Computed values

- AgCaSrF5 (Cmcm, no. 63): DFT (r2SCAN) mean atomic volume 14.7 Å³/atom
- Y2MgSnO6 (P21/c), no spin: r2SCAN+U+rVV10 mean atomic volume 11.9 Å³/atom
- AgGeF3 (Cmc2_1, no. 36): DFT (r2SCAN) mean atomic volume 14.9 Å³/atom
- Rh2CoZr (P4/mmm, no. 123): DFT (r2SCAN) mean atomic volume 14.9 Å³/atom
- AlSbSiO6 (P312, no. 149): r2SCAN+rVV10 mean atomic volume 9.1 Å³/atom
- TiGaBiS5 (P-1, no. 2): r2SCAN+rVV10 mean atomic volume 22.7 Å³/atom
- V6Cu11O26 (P-1, no. 2): r2SCAN+U mean atomic volume 11.5 Å³/atom [experiment: volume 11.49 Å³/atom (diffraction)]
- Mn2RaN2 (I4/mmm, no. 139): DFT (r2SCAN) mean atomic volume 15.3 Å³/atom